First-principles data

We ran r2SCAN on Mn7GeN2 [P4/mmm] and found that its E_f is -0.34 eV/atom.
When Ti16Ge2Si14B [P1] (no spin) is calculated with r2SCAN, the E_f is -0.71 eV/atom.
In experiments on Ag2MoO4 (Fd-3m), the optical gap is 3.38 eV (the highest of five samples, the lowest being 3.30 eV, at an unstated temperature, by diffuse reflectance, on a powder). When Ag2MoO4 [Fd-3m] is calculated with HSE06, the computed Eg is 3.65 eV.
We ran r2SCAN+rVV10 on BiScS3 [Pnma] (elements: metals) and found that its formation energy of the most stable exchange antisite pair is 1.10 eV.
We ran RPBE on the (301) surface of Rh4Pt5 [I4/mmm] (slab: large) and found that its DFT-RPBE OH adsorption energy is 0.50 eV, its DFT-RPBE OOH adsorption energy is 3.70 eV and its DFT-RPBE adsorption energy of OH relative to that of OOH is -3.19 eV.
When PoO2 [Fm-3m] is calculated with HSE06, the computed Eg^dir is 4.19 eV and the computed Eg^SOC is 1.88 eV.
We ran r2SCAN on Se as a dilute alloying solute in Zr2V2C3 [C2/m] and found that its solution energy of Se on the C site is 0.81 eV, its enthalpy of solution of Se substituting for C at the solubility limit is 3.65 eV and its volume change per Se atom substituting for C is 14.9 Å^3.
When CuTiTe2 [P2_1/m] is calculated with r2SCAN, the density is 6.48 g/cm3, the cohesive energy per atom is 3.87 eV/atom and the Fermi-level density of states is 0.19 per eV per atom.
When TiIr2 [Cmmm] is calculated with r2SCAN, the net transport spin polarization along the majority-spin direction is 0.00 %, the ωp,min over all directions is 3.86 eV, the maximum plasma frequency over all directions is 5.71 eV, the ρλ figure of merit is 10.2 10⁻¹⁶ Ω m², the product of bulk resistivity and mean free path along the most favourable axis is 8.3 10⁻¹⁶ Ω m² and the ρλ along the worst axis is 17.2 10⁻¹⁶ Ω m².
In experiments on AgCd2GaS4 (Pmn21), the band gap is 2.28 eV (single crystal, 297 K, optical absorption edge). When AgCd2GaS4 [I-42m] is calculated with HSE06, the computed Eg is 2.13 eV.
When CaNi2Al [P6_3/mmc] is calculated with r2SCAN, the G-modulus is 34 GPa and the E-modulus is 87 GPa.
We ran an optimally tuned hybrid (PBE-based) on chalcopyrite LiInTe2 and found that its tuned amount of Fock exchange in the short range is 35.4 % and its spread Ω of the Wannier function used in the optimal tuning is 2.87 Å².
We ran r2SCAN+rVV10 on InAlTe2 [I4/mcm] and found that its density is 5.44 g/cm3 and its cohesive energy per atom is 3.30 eV/atom.
When HoCrO4 [I4_1/amd] is calculated with r2SCAN+U, the E_f is -2.82 eV/atom.
When the (01-12) face of Ti3N2 [R-3c] is calculated with the study of adsorption in BEEF-vdW (on RPBE's structures), the Bayesian error estimate σ for the adsorption energy of hydrogen (BEEF-vdW) is 0.06 eV.
We ran r2SCAN on the (103) surface of V5SiC2 [I4/mcm] and found that its E_surf is 3.20 J/m2.
When Mg3Al2Ge3 [Pnma] is calculated with r2SCAN, the E_f is -0.13 eV/atom.
We ran r2SCAN on a neutral Lu monovacancy (VLu) in perovskite LaLuO3 (Lu-rich) and found that its ΔEf is 13.64 eV.
When Ni2Mo3O8 [P6_3mc] is calculated with HSE06, the computed Eg^dir is 2.86 eV and the density is 6.30 g/cm3.
When ilmenite CdSnO3 [R-3] is calculated with r2SCAN, the net magnetization is 0.00 μB per atom.
When the (001) face of Rh3SnB [I4/mcm] is calculated with r2SCAN, the E_surf is 1.64 J/m2.
We ran r2SCAN+U on tetragonal spinel MnV2O4 [I4_1/a] and found that its computed Eg^dir is 1.39 eV.
When In7Sb24BS48 [Cm] is calculated with HSE06+D3, the net magnetization is 0.00 μB per atom.
We ran band alignment (HSE06, as a correction to r2SCAN+rVV10) on the (120) face of Cs2Zn3SnP4 [Ibam] (against: CdTe) and found that its HSE06 conduction band offset relative to CdTe is 0.89 eV, its HSE06 hole injection barrier from CdTe is -1.51 eV and its HSE06 limiting barrier height for carriers from CdTe is -1.51 eV.
We ran HSE06 with spin-orbit coupling where it matters, averaged at 300 K, over all directions on Ag2Al2Se3S [C2] and found that its average hole effective mass (HSE06) is 1.12 m₀.
When MgCd2SeS2 [Cc] is calculated with r2SCAN+rVV10, the average volume per atom is 25.2 A^3/atom.
We ran r2SCAN+rVV10 on PaAg2 [P6/mmm] (no spin) and found that its density is 12.12 g/cm3, its cohesive energy per atom is 4.30 eV/atom and its Fermi-level density of states is 0.565 per eV per atom.
We ran r2SCAN on α-NaFeO2-type SrHfN2 [R-3m] (no spin) and found that its average volume per atom is 14.3 A^3/atom.
We ran r2SCAN+rVV10 on Ag8Hg7MoSb8Se16 [P1] and found that its density is 7.22 g/cm3, its cohesive energy per atom is 2.62 eV/atom and its Fermi-level density of states is 0.04 per eV per atom.
When Ti2VMo2 [R-3m] is calculated with PBEsol, the net magnetization is 0.00 μB per atom.
We ran HSE06 on Ca2CuZn2P3 [P63/mmc] and found that its computed Eg is 0.95 eV.
We ran r2SCAN+U on CuNbO3F [P-1] and found that its E_f is -2.35 eV/atom.